DFT results

crystal & space group & system & method & remark & result & lab value \\
\hline
Pb3ZnS4 & R-3m, rhombohedral & at 2 GPa & PBE+D3 & - & cell volume per atom 23.0 A^3/atom & - \\
rutile MnO2 & - & - & PBEsol & not the ground state; doubtful & density of states N(E) averaged over approximately E_F ± 0.2 eV 0.210 states/eV per atom; spin polarization around the Fermi energy 34.55 % & - \\
rutile WO2 & P42/mnm & - & PBEsol & doubtful & calculated density 10.86 g/cm³; cell length a 4.965 Å; ⟨d⟩ from the W site to its 6 NNs 2.018 Å & WO2 (monoclinic, P21/c): density 10.8 g/cm³ (298 K) \\
CsI & Fm-3m, cubic & under biaxial strain of +3% in the (111) plane & PBEsol & - & cell volume per atom 56.4 A^3/atom & unstrained CsI (Pm-3m): volume 47.62 Å³/atom (diffraction) \\
YScGaN3 & Cmmm & - & PET-OMat-S (machine-learned potential) & - & G_VRH 108.6 GPa; VRH-averaged elastic modulus E 266.1 GPa & - \\
FeAl & Pm-3m & -0.8% biaxial strain in the (001) plane & EAM (force field) & - & elastic strain energy 0.449 meV atom⁻¹; average in-plane stress (tensile positive) -0.649 GPa & - \\
rutile MgF2 & P42/mnm & -1.5% uniaxial strain along [100] & HSE06@PBE & - & computed minimum direct band gap 9.373 eV & unstrained MgF2 (P42/mnm): band gap 12.4 eV (reflectance) \\
Zr2TiGeO8 & Cm, monoclinic & -3.6% (010) biaxial strain, out-of-plane dimension fixed & PBEsol & doubtful & electron effective mass 3.86 m_e & - \\
B2 YZn & - & - & r2SCAN & - & cell volume per atom 22.6 A^3/atom & volume 22.90 Å³/atom (diffraction) \\
HfVSi8C10 & Cm, monoclinic & - & PET-OMat-S (machine-learned potential) & - & bulk modulus K 193 GPa & - \\
SnGe2Si3N8 & C2, monoclinic & +2% (001) biaxial strain, out-of-plane dimension fixed & SevenNet-l3i5 (machine-learned potential) & - & elastic strain energy 13.27 meV atom⁻¹; average in-plane stress (tensile positive) 9.042 GPa & - \\
RuCo4Cu & C2/m, monoclinic & -1.2% uniaxial strain parallel to [100] & PBE & - & longest Ru bond length in the first coordination shell 2.556 Å; average transverse strain 0.269 % & - \\
FePS3 & C2/m, monoclinic & +2.4% (001) biaxial strain, out-of-plane dimension fixed & optB88-vdW & not the ground state & maximum site-projected spin moment 3.313 μB; elastic strain energy 10.52 meV atom⁻¹; average in-plane stress (tensile positive) 3.428 GPa & unstrained FePS3 (monoclinic layered, C2/m): ordered moment 4.52 μB (single crystal, for Fe, 2 K, single-crystal neutron diffraction) \\
SiO2 & P6222, hexagonal & under biaxial strain of +0.75% in the (10-10) plane & HSE06@PBE & - & computed minimum direct band gap 7.587 eV & unstrained SiO2 (P42/mnm): optical gap 8.75 eV (single crystal, 290 K, optical absorption threshold) \\
ordered In0.5Ga0.5As & P3m1, trigonal & - & PBE & - & cell volume per atom 26.7 A^3/atom & - \\
half-Heusler ScPdSb & F-43m & - & MACE-MPA-0 (machine-learned potential) & - & minimum optical phonon frequency ω_min at the Γ point (imaginary modes negative) 159.1 1/cm & - \\